H6K2O6Sn [#148] was studied in PBE, where its mean atomic volume equals 11 Å³/atom. In experiments on it, the volume is 10.55 Å³/atom (diffraction).
BBe2Ni [#225] was studied in PBE, where its density equals 4.68 g/cm3, its energy relative to competing phases equals 314 meV atom⁻¹, its E_coh per atom equals 4.57 eV per atom and its DOS at EF equals 0.25 per eV per atom.
Within r2SCAN, AsRhS [#216] is found to have a density of 6.81 g/cm3, an energy relative to competing phases of 509 meV atom⁻¹, an E_coh per atom of 3.99 eV per atom and a DOS at EF of 0.18 per eV per atom. In experiments on AsRhS (pyrite type, Pa-3), the density is 7.22 g/cm³ (298 K, X-ray density).
Within r2SCAN, CuRbTe [#194] is found to have a net magnetization of 0.0 μB/atom.
Within r²SCANh, enargite-type Cu3PS4 is found to have an enthalpy of formation of -0.4 eV per atom.
CsCo2Bi2 [I4/mmm] was studied in r2SCAN, where its mean atomic volume equals 27 Å³/atom.
Within r²SCAN, on the structure from r²SCAN+rVV10, I2S6Se2 [#15] is found to have a r2SCAN electronic dielectric constant ε∞ of 5.90.
B2CsF8Li [#148] was studied in HSE06, where its calculated smallest direct band-gap energy Eg,dir equals 10.18 eV, its density equals 2.91 g/cm3 and its energy relative to competing phases equals 12 meV atom⁻¹.
AlP [#39] was studied in r2SCAN, where its mean atomic volume equals 22 Å³/atom.
FeLa2MnO6 [#148] was studied in r²SCAN+U, where its net magnetization equals 0.7 μB/atom.
Within diffusion Monte Carlo on cohesion (with LDA's fixed nodes, against r²SCAN+rVV10), C3Y4 [#220] is found to have a diffusion Monte Carlo correction to the cohesive energy of -0.17 eV per atom.
Within r²SCAN+rVV10, double perovskite Ca2MnO6W is found to have a largest local moment of 4.06 Bohr magnetons, a μ0M of 0.00 T and a ferromagnetic stabilization energy relative to the lowest competing magnetic order of -23 meV per magnetic atom. Experiment gives it an ordered moment of 4.91 μB (for Mn, 1.9 K, neutron powder diffraction).
Within PBE, B7H3O9 [#146] is found to have an enthalpy of formation of -1.9 eV per atom.
KCaBr3 [Cmcm] was studied in HSE06, where its calculated energy band gap equals 5.8 eV.
Within r²SCAN+U+rVV10, ScCrF5 [C2/c] is found to have an enthalpy of formation of -3.6 eV per atom.
Within r2SCAN, Co4Si11Y3 [#99] is found to have a calculated energy band gap of 0.0 eV.
Within r2SCAN, Mg4MnS5 [#139] is found to have an enthalpy of formation of -1.6 eV per atom.
Within r2SCAN, BiMg2AlO6 [R3] is found to have a mean sound velocity (Debye average) of 4.51 km s⁻¹, a longitudinal sound velocity along the fastest direction of 7.44 km s⁻¹, a lowest elastic wave velocity along any direction of 3.71 km s⁻¹, a polycrystalline specific acoustic impedance ρv_L of 42.6 MRayl and a Cahill minimum thermal conductivity κ_min at 300 K of 1.38 W/m·K.
Within r2SCAN, V3W2Os3 [Pmm2] is found to have a calculated energy band gap of 0.0 eV.
Within HSE06, KBaMg3As3 [P3m1] is found to have a calculated smallest direct band-gap energy Eg,dir of 1.10 eV.
ZrNi4Cd [F-43m] was studied in r2SCAN, where its net magnetization equals 0.0 μB/atom.
Within r2SCAN, brownmillerite-type AlMnO5Sr2 is found to have a largest local moment of 3.17 Bohr magnetons, a μ0M of 0.00 T and a ferromagnetic stabilization energy relative to the lowest competing magnetic order of -31 meV per magnetic atom.
ClCuTe2 [#54] was studied in HSE06, where its calculated energy band gap equals 1.3 eV. Experimentally, ClCuTe2 (P21/c) has an optical gap of 1.2 eV (single crystal, 298 K, spectral reflectance).
Within r²SCAN+U, Sr2CoTeO6 [P21/c] is found to have a largest local moment of 2.61 Bohr magnetons, a μ0M of 0.00 T and a ferromagnetic stabilization energy relative to the lowest competing magnetic order of -13 meV per magnetic atom. In experiments on Sr2CoTeO6 (P21/c), the ordered moment is 2.15 μB (for Co, at 2.9 K, by neutron diffraction, on a powder).